Ge2 Sb1 Ti5 in I4/mcm, tetragonal, neutral Ge-on-Ti antisite defect (Ge(Ti)) (11-fold site), 32-atom cell, from the pure elements; hybrid DFT (HSE06) (remark: doubtful: it includes the strain energy of another functional's geometry); formation energy 1.81 eV
laitakarite (Bi4Se3) in R-3m; HSE06+D3(BJ); calculated gap between filled and empty levels 0.025 eV
Au4 Rh1 Sc5 in P4/mmm, tetragonal; DFT-PBEsol; density of states within about 0.4 eV of the Fermi level 0.779 states/eV per atom
WTiSi2 in Pmn21, (100) surface, 7.9 Å film; DFT (LDA) (remark: doubtful: it includes the strain energy of another functional's geometry); surface energy 2.26 J/m2
Hf1 S9 Se1 Sn4 in Cm, monoclinic, 2D slab, 2 layers; rVV10; cleavage energy 0.37 J/m2
MnPd3Al4 in P4/mmm, (110) surface, 6.3 Å film; hybrid DFT (HSE06) (remark: doubtful); work function 4.82 eV
Cr1 Ir5 in Cmmm, orthorhombic; MGGAC; density of states within about 0.4 eV of the Fermi level 0.761 states/eV per atom; spin polarisation near the Fermi level 23.40 %; largest spin moment on one atom 2.426 μB
C2 Mo1 Si1 Ti2 in P3m1, trigonal; DFT (r2SCAN); density of states within about 0.4 eV of the Fermi level 0.393 states/eV per atom
Mn1 N2 W1 in P6₃/mmc, hexagonal, neutral W vacancy (V(W)), 32-atom cell, from the pure elements; DFT-PBEsol; formation energy 1.96 eV
Ba1 In3 Zn1 in I4mm, tetragonal, Mg substituting for Zn (Mg(Zn)), 1 in 5; DFT (r2SCAN); density of states within about 0.4 eV of the Fermi level 0.353 states/eV per atom
Fe2CoB2 in P4/mbm, (101) surface, 3.8 Å film; BEEF-vdW (remark: doubtful: it includes the strain energy of another functional's geometry); surface energy 2.91 J/m2
La2Pt4Ga3Si in C222; DFT (r2SCAN); density of states within about 0.4 eV of the Fermi level 0.489 states/eV per atom
Ir1 P1 S3 Se1 in P-1, triclinic, Sb substituting for Se (Sb(Se)), 1 in 6; r2SCAN+D3(BJ); lattice constant a 5.767 Å; lattice constant b 6.887 Å; lattice constant c 6.893 Å; mean distance from the doped site to its 3 nearest neighbours 2.568 Å; change in volume per atom 0.151 %
Ti3VC2P2 in P3m1, neutral V-on-Ti antisite (site 3 of 3), 32-atom cell; r2SCAN+D3(BJ); density of states within about 0.4 eV of the Fermi level 0.411 states/eV per atom
Ca3 Fe3 O14 Sb1 Si2 in P321, trigonal, neutral Si vacancy (V(Si)), 46-atom cell; PBEsol+DMFT (remark: not the ground state); largest lasting moment of a d shell in the paramagnet 4.687 μB; largest instantaneous moment of a d shell 4.716 μB
La1 Rh6 Si4 in P-6m2, hexagonal; DFT (r2SCAN); lattice constant a 7.007 Å; lattice constant c 3.817 Å; vs measured: a = 7.006, c = 3.805 Å (single crystal, single-crystal X-ray diffraction)
ScCr3W2 in Cm; hybrid DFT (HSE06); formation energy 0.80 eV/atom
Mg1 Ni1 Pd1 Sc1 in F-43m, cubic, neutral Sc-on-Mg antisite defect (Sc(Mg)), 32-atom cell; AM05; density of states within about 0.4 eV of the Fermi level 0.625 states/eV per atom
Al4 Co1 Cu2(001) surface in C2/m, monoclinic, 8.0 Å film; DFT (r2SCAN); density of states within about 0.2 eV of the Fermi level 0.457 states/eV per atom
Cr4 Se8 Ti1 in P-3m1, trigonal, Bi substituting for Se (Bi(Se)) (4-fold site), 1 in 16; DFT (r2SCAN); substitution energy 1.83 eV
Al2 In2 N5 Sc1 in Cm, monoclinic; DFT-PBEsol; static dielectric constant 11.2
Mg1 O4 Se1(100) surface in I-4, tetragonal, 13.5 Å film; vdW-DF3-opt1 (remark: doubtful: it includes the strain energy of another functional's geometry); surface energy 0.42 J/m2
Ca1 O6 Pb1 Ti2 in P4mm, tetragonal, neutral Ca-on-Ti antisite defect (Ca(Ti)) (site 2 of 2), 40-atom cell, from the pure elements; r2SCAN+rVV10; formation energy 7.45 eV
YLuCu4O8 in I-4; MGGAC; net magnetic moment 0.14 μB/atom
C2 N2 Nb1 Zr3 in P-6m2, hexagonal, Sb substituting for Nb (Sb(Nb)), 1 in 4; DFT (r2SCAN); density of states within about 0.4 eV of the Fermi level 0.317 states/eV per atom
O7 Sn2 Sr3 in Cmcm, orthorhombic, In substituting for Sr (In(Sr)) (5-fold site), 1 in 6; DFT (r2SCAN); lattice constant a 20.51 Å; lattice constant b 5.792 Å; lattice constant c 5.718 Å; mean distance from the doped site to its 5 nearest neighbours 2.470 Å; change in volume per atom -0.291 %
Cu6 Pt5 Zn1(001) surface in Immm, orthorhombic, 5.7 Å film; DFT (r2SCAN); surface energy 1.92 J/m2
Cu2 Y3 Zn4 in C2/m, monoclinic; MACE-MPA-0 (machine-learned potential); lowest optical phonon at the zone centre (negative if imaginary) 30.76 cm⁻¹
half-Heusler LiGaSi; hybrid DFT (HSE06); calculated smallest direct gap 2.185 eV
CdHgZn2Te4 in Cm; DFT (r2SCAN); lattice constant a 16.59 Å; lattice constant b 4.461 Å; lattice constant c 7.766 Å
Au1 Bi1 In1(10-10) surface in P6₃mc, hexagonal, 7.8 Å film; r2SCAN+SOC; density of states within about 0.2 eV of the Fermi level 0.434 states/eV per atom
B1 Co2 Ge1 Y1(100) surface in I4mm, tetragonal, 7.4 Å film; DFT (r2SCAN); work function 3.69 eV